{"formula": "C15 ScAl2", "sg": "Fd-3m", "case": "+4.5% biaxial strain in the (001) plane", "xc": "PET-OMat-S (machine-learned potential)", "V/N [A^3/atom]": 19.6}
{"formula": "PtZnSn8", "sg": "C222", "xc": "PET-OMat-S (machine-learned potential)", "bulk elastic modulus [GPa]": 46}
{"formula": "pyrite-type platinum diantimonide", "sg": "Pa-3", "xc": "vdW-DF2", "V/N [A^3/atom]": 26.6, "experiment": "volume 22.28 Å³/atom (diffraction)"}
{"formula": "TaMoN", "sg": "I-4m2", "xc": "GGA-PBE", "remark": "doubtful", "mean density of states in a window of roughly ±0.2 eV centred on E_F [states/eV per atom]": 0.278}
{"formula": "rhombohedral bismuth", "xc": "GGA-PBEsol", "V/N [A^3/atom]": 34.4, "experiment": "volume 35.39 Å³/atom (diffraction)"}
{"formula": "rutile ruthenium dioxide", "case": "+2.4% biaxial strain in the (001) plane", "xc": "GGA-PBE", "mean density of states in a window of roughly ±0.2 eV centred on E_F [states/eV per atom]": 0.702}
{"formula": "NaLiS2", "sg": "P3m1", "xc": "WC", "reciprocal of the direction-averaged inverse hole effective mass [mₑ]": 1.427}
{"formula": "GaAlP2", "sg": "R3m", "case": "on the lattice of GaAlAs2", "xc": "GGA-PBEsol", "remark": "doubtful", "mean high-frequency relative permittivity": 10.29, "directionally averaged long-wavelength refractive index": 3.208}